{"formula": "ordered Sc0.5In0.5N (11-20) surface", "sg": "R-3m", "case": "8.2 Å thin film", "xc": "r²SCAN+D3(BJ)", "electron affinity [eV]": 3.70}
{"formula": "ordered Sn0.25Ge0.75 (10-10) surface", "sg": "P-3m1", "case": "10.8 Å thick hydrogen-passivated film", "xc": "DFT-LDA", "electron affinity [eV]": 3.74}
{"formula": "Al3PAs2", "sg": "Imm2", "case": "(010) surface, 18.0 Å film", "xc": "DFT (PBE)", "surface energy [J m-2]": 0.72}
{"formula": "cesium oxide CsO", "sg": "Immm", "xc": "CHGNet 0.3.0 (machine-learned potential)", "average volume per atom [Å^3/atom]": 27.3, "measured": "volume 26.11 Å³/atom (diffraction)"}
{"formula": "Cu3PSe4", "sg": "Pmn21", "case": "neutral Se vacancy (site 3 of 3), 32 atoms per supercell", "xc": "mBJ", "calculated largest gap near EF [eV]": 0.509, "calculated HOMO-LUMO gap [eV]": 0.509, "measured": "undoped Cu3PSe4 (Pmn21): band gap 1.35 eV (optical band gap)"}
{"formula": "magnesium copper oxide MgCuO2", "sg": "I41/amd", "xc": "MACE-MPA-0 (machine-learned potential)", "average volume per atom [Å^3/atom]": 10.0}
{"formula": "InCu3O2", "sg": "R-3m", "xc": "WC", "average volume per atom [Å^3/atom]": 15.5}
{"formula": "TaWS4", "sg": "P-6m2", "case": "neutral S vacancy (next to 3 Ta), 24-atom cell", "xc": "WC", "density of states N(E) averaged over approximately EF ± 0.4 eV [states/eV per atom]": 0.247}
{"formula": "tantalum niobium carbide TaNbC", "sg": "P3m1", "xc": "DFT (PBEsol)", "remark": "without LO-TO splitting", "highest-frequency Γ mode without LO–TO splitting [1/cm]": 653}
{"formula": "Fe2Co5 intermetallic", "case": "(100)-oriented film, parent-cubic {310} orientation, thickness of about 8 Å, with replacement of the outermost iron by ruthenium", "xc": "r2SCAN meta-GGA", "magnetization M [μB/atom]": 2.04}
{"formula": "Nb2AsP", "sg": "Imm2", "case": "(010) surface, 11.9 Å film", "xc": "PET-OMAD-S (machine-learned potential)", "surface energy [J m-2]": 2.55}
{"formula": "WGeSi", "sg": "I4mm", "xc": "r2SCAN meta-GGA", "density of states N(E) averaged over approximately EF ± 0.2 eV [states/eV per atom]": 0.102}
{"formula": "YThNi4B4C2", "sg": "Cmmm", "xc": "SevenNet-0 (machine-learned potential)", "Hill-averaged shear modulus GH [GPa]": 55.90, "VRH Young's modulus [GPa]": 153.3, "highest zone-center phonon frequency of the computed cell [1/cm]": 1188, "energy relative to the composition-weighted average of ThNi2B2C and YNi2B2C in their I4/mmm forms [meV per atom]": 9.589, "Poisson's ratio νH in the Hill approximation": 0.371, "polycrystalline longitudinal elastic wave velocity vl [km/s]": 5.978}
{"formula": "ordered Hf0.75Zr0.25O2", "sg": "I-42m", "case": "neutral Hf vacancy (site 2 of 2), 48-atom cell, chemical potentials of the pure elements", "xc": "DFT (PBEsol)", "remark": "doubtful: it includes the strain energy of another functional's geometry", "defect formation energy [eV]": 16.96}
{"formula": "ScGe2SbTe5", "sg": "P3m1", "case": "neutral Te vacancy (next to 3 Sc), 36-atom cell, from the pure elements", "xc": "rVV10", "defect formation energy [eV]": 2.98}
{"formula": "ordered W0.5Mo0.5SSe", "sg": "Cm", "case": "free-standing 2D crystal, 1 ML", "xc": "DFT-LDA", "effective mass of electrons [m_0]": 0.40}
{"formula": "FePd2Ni4", "sg": "C2/m", "case": "(100) surface, 12.7 Å film", "xc": "r2SCAN meta-GGA", "calculated band gap [eV]": 0.00}
{"formula": "In2ScGa3N6", "sg": "Cm", "xc": "DFT-LDA", "remark": "doubtful: it includes the strain energy of another functional's geometry", "E_f [eV/atom]": -0.76}
{"formula": "SnGe3AsS2Cl", "sg": "Pm", "xc": "rev-vdW-DF2", "D_calc [g/cm^3]": 4.498, "average distance from each atom to its closest neighbor [Å]": 2.501, "lattice parameter a [Å]": 4.713, "b-axis lattice constant [Å]": 3.887, "c lattice constant [Å]": 10.30, "angle β between the conventional lattice vectors a and c [°]": 90.89}
{"formula": "tantalum niobium carbide Ta2NbC3", "sg": "Fmmm", "xc": "DFT-LDA", "density of states N(E) averaged over approximately EF ± 0.4 eV [states/eV per atom]": 0.313}
{"formula": "tin antimonide SnSb", "sg": "I-4m2", "case": "(100) slab, 14.9 Å thin film", "xc": "DFT (PBEsol)", "work function [eV]": 4.26}
{"formula": "ordered Sn0.25Ge0.75Se", "sg": "Pm", "case": "neutral Ge vacancy (site 1 of 3), 32-atom cell, chemical potentials of the pure elements", "xc": "vdW-DF-C09", "remark": "doubtful: it includes the strain energy of another functional's geometry", "defect formation energy [eV]": 1.67}
{"formula": "vanadium silicide VSi2", "sg": "Fddd", "case": "(001) slab, 12.5 Å thin film", "xc": "DFT (PBEsol)", "density of states N(E) averaged over approximately EF ± 0.2 eV [states/eV per atom]": 0.726}
{"formula": "L10 MnGa", "sg": "P4/mmm", "xc": "DFT (PBEsol)", "magnetization M [μB/atom]": 1.24}